Q: What does r2SCAN give for Heusler Ni2MnSn (Fm-3m)?
A: The DOS near EF (about ±0.2 eV) is 0.504 states/eV per atom, the mean Fermi speed is 5.785 10⁵ m/s, the spin polarization near the Fermi level is -23.24 % and the maximum local spin moment is 3.844 Bohr magnetons.

Task: estimate the PBE result for SnAgIn3 (Cm).
Answer: DOS near EF (about ±0.2 eV) 0.445 states/eV per atom

Task: estimate the r2SCAN result for InNiLi2 (F-43m) (+2.4% isotropic strain within the (111) plane).
Answer: DOS near EF (about ±0.2 eV) 0.453 states/eV per atom and mean Fermi speed 6.975 10⁵ m/s

Task: estimate the PBE result for ZrHf2Se6 (P-3m1).
Answer: mean atomic volume 23.6 A^3/atom

Task: estimate the PBE result for AlIn4N3Sb2 (Cm).
Answer: mean atomic volume 20.9 A^3/atom

Experiment gives unstrained NbBaO3 (Pm-3m) a volume of 13.18 Å³/atom (diffraction).
Q: What does PBE give for cubic NbBaO3 (uniaxially strained by +0.75% along [110])?
A: The mean atomic volume is 14.0 A^3/atom.

Q: What does PBEsol+D3(BJ) give for MgZnAl4O8 (F-43m) (at 20 GPa)?
A: The calculated minimum vertical band gap is 4.936 eV.

Q: What does PBEsol give for Ti2Ge2TeO (P4mm) (remark: doubtful: it includes the strain energy of another functional's geometry)?
A: The formation enthalpy is -0.73 eV atom⁻¹.

Q: What does PBEsol give for PtIrGeSi (Pmn2_1)?
A: The mean atomic volume is 15.1 A^3/atom.

Q: What does r2SCAN give for WSnO5 (C2)?
A: The theoretical density is 7.607 g cm⁻³, the average nearest-neighbor distance is 1.902 Å, the cell parameter a is 12.73 Å, the lattice parameter b is 4.845 Å, the cell length c is 5.564 Å and the β (conventional cell) is 103.3 °.

Q: What does PBE+rVV10L give for GaCuO2 (P4/mmm)?
A: The DOS near EF (about ±0.2 eV) is 0.484 states/eV per atom and the mean Fermi speed is 4.050 10⁵ m/s.

In the lab, unstrained V5B2Si (I4/mcm) shows a volume of 11.38 Å³/atom (diffraction).
Q: What does r2SCAN give for V5B2Si (I4/mcm) (uniaxially strained by -1.2% along [100])?
A: The mean atomic volume is 11.0 A^3/atom.